Computed values

Within LAK, ZnIn2SnO6 (space group R-3) (remark: doubtful: it includes the strain energy of another functional's geometry) is found to have an E_form of -1.86 eV atom⁻¹.
Zr4Ag3In (space group P4/mmm) was studied in SevenNet-0 (machine-learned potential), where its lowest ω_opt(Γ) (< 0 if imaginary) equals 74.28 1/cm.
ScNb2Al4 (space group I4/mmm) was studied in MS2, where its electronic density of states near the Fermi level (within about 0.2 eV) equals 0.399 states/eV per atom.
RbKLiRhH6 (space group P3m1) was studied in PET-OMAD-S (machine-learned potential), where its lowest ω_opt(Γ) (< 0 if imaginary) equals 63.01 1/cm.
Within PBEsol, YMo2Al4 (space group I4/mmm) is found to have an E_form of -0.38 eV atom⁻¹.
ordered CaSe0.25Te0.75 (space group Cmmm) was studied in r2SCAN, where its calculated Eg^dir equals 1.941 eV.
GaBAsSb (space group Pmm2) was studied in PBEsol (remark: without LO-TO splitting), where its maximum zone-center phonon frequency (no LO-TO splitting) equals 558 1/cm.
hexagonal GeO2 (+0.8% uniaxial deformation along [1-100]) was studied in MACE-MPA-0+D3(BJ) (machine-learned potential), where its E_strain equals 0.150 meV atom⁻¹ and its uniaxial stress σ (positive in tension) equals 0.435 GPa.
TaZrC (space group P31m) was studied in GAM, where its atomic volume equals 15.1 A^3/atom.
zinc blende MgSe was studied in r2SCAN, where its cell length a equals 5.939 Å, its density equals 3.275 g cm⁻³, its average nearest-neighbor distance equals 2.571 Å and its average distance from Se to its 4 nearest neighbors equals 2.571 Å. In experiments on MgSe (rock salt, Fm-3m), the density is 4.21 g/cm³.
Within PET-OMat-S (machine-learned potential), Cu2Si (space group Fm-3m) is found to have a lowest ω_opt(Γ) (< 0 if imaginary) of 160.0 1/cm.
MoPt2-type VPt2 (space group Immm) (+2% (001) biaxial strain) was studied in PET-MAD-S 1.6 (machine-learned potential) (remark: without LO-TO splitting), where its maximum zone-center phonon frequency (no LO-TO splitting) equals 190 1/cm.
RuIn3 (space group P42/mnm) (+1.2% shear, axes [001] and [110]) was studied in PET-MAD-S 1.6 (machine-learned potential) (remark: without LO-TO splitting), where its maximum zone-center phonon frequency (no LO-TO splitting) equals 244 1/cm.
BeMgCd2TeSe3 (space group Cm) was studied in PBEsol, where its atomic volume equals 25.8 A^3/atom.
Within HSE06, ordered ZnGe0.5Si0.5SbAs (space group C2) is found to have a mh* (harmonic average over directions) of 0.136 m0 and a ΔE_mix vs. I-4 Zn2GeSiAs4 and I-4 Zn2GeSiSb4 of 31.87 meV atom⁻¹.
Within PBEsol, RaCu2Cl6 (space group Immm) is found to have an electronic density of states near the Fermi level (within about 0.2 eV) of 0.523 states/eV per atom.
ordered CdI1.5Cl1.5 (space group C2) (+3% (001) biaxial strain, out-of-plane dimension fixed) was studied in PBEsol, where its E_strain equals 1.970 meV atom⁻¹ and its average of the two in-plane principal stresses (tension taken as positive) equals 0.219 GPa.
Within LAK, WSiGe (space group P3212) is found to have a calculated energy band gap of 0.15 eV.
Within HSEsol+SOC, IrPdCuGa (space group F-43m) is found to have an atomic volume of 13.1 A^3/atom.
Y2Sc2Se3S (space group Pm) (-3% biaxial strain in the (001) plane, other dimensions held) was studied in PET-OMat-S (machine-learned potential), where its E_strain equals 23.06 meV atom⁻¹ and its average of the two in-plane principal stresses (tension taken as positive) equals -6.004 GPa.
Within HSE06, SrMg2N2 (space group P-3m1) is found to have a calculated energy band gap of 2.88 eV.
Within SevenNet-l3i5 (machine-learned potential), NaAuZn2Sn (space group I4mm) (constrained to the SrAuZn2Sn lattice) (remark: without LO-TO splitting) is found to have a maximum zone-center phonon frequency (no LO-TO splitting) of 134 1/cm.
CsLi2P (space group Pmmn) was studied in PBEsol (remark: doubtful), where its relative permittivity εr (electronic contribution, averaged over directions) equals 6.186, its Tr(κL)/3 at 300 K equals 1.959 W/mK, its orientation-averaged phonon thermal conductivity at 300 K for isotopically pure material equals 1.987 W/mK and its zero-frequency electronic refractive index (directional average) equals 2.487.
K3TeF (space group Pm-3m) was studied in HSE06, where its calculated Eg^dir equals 3.286 eV.
WMo3Se8 (space group P-6m2) (+1.5% uniaxial strain along [11-20]) was studied in r²SCAN+D3(BJ), where its cell length a equals 3.304 Å, its cell parameter along the c axis equals 25.99 Å, its density equals 7.389 g cm⁻³, its average nearest-neighbor distance equals 2.521 Å, its minimum first-shell distance around Mo equals 2.520 Å and its distance from molybdenum to the furthest atom in its first coordination sphere equals 2.533 Å.
LaZrPd2 (space group P4/mmm) was studied in r²SCAN+SOC (remark: doubtful), where its average electron speed at the Fermi level equals 3.890 10⁵ m/s.
Within HISS, famatinite-type Cu3AsSe4 (remark: doubtful) is found to have a calculated Eg^dir of 0.984 eV. In the lab, Cu3AsSe4 (I-42m) shows a band gap of 0.88 eV (298 K).
MgP4 (space group P21/c) was studied in PET-MAD-S 1.6 (machine-learned potential), where its atomic volume equals 19.8 A^3/atom. In experiments on it, the volume is 19.46 Å³/atom (diffraction).
HfSn3O8 (space group P-4m2) (-1% uniaxial deformation along [001]) was studied in WC, where its calculated energy band gap equals 2.23 eV.
Hf3Sc2Zn (space group P4/mmm) was studied in HSE06, where its bulk modulus B equals 87 GPa.
YScAg3 (space group Cmcm) was studied in HSE06, where its electronic density of states near the Fermi level (within about 0.4 eV) equals 0.511 states/eV per atom, its Hill shear modulus equals 24.30 GPa, its E_Hill equals 66.05 GPa, its highest Gamma-point phonon wavenumber of the calculated cell equals 190.2 1/cm, its polycrystalline Poisson's ratio ν (Hill average) equals 0.359 and its polycrystalline longitudinal elastic wave velocity vl equals 3.916 km/s.
Within LDA, CuInPbTe3Se (space group P1) is found to have an E_form of -0.16 eV atom⁻¹.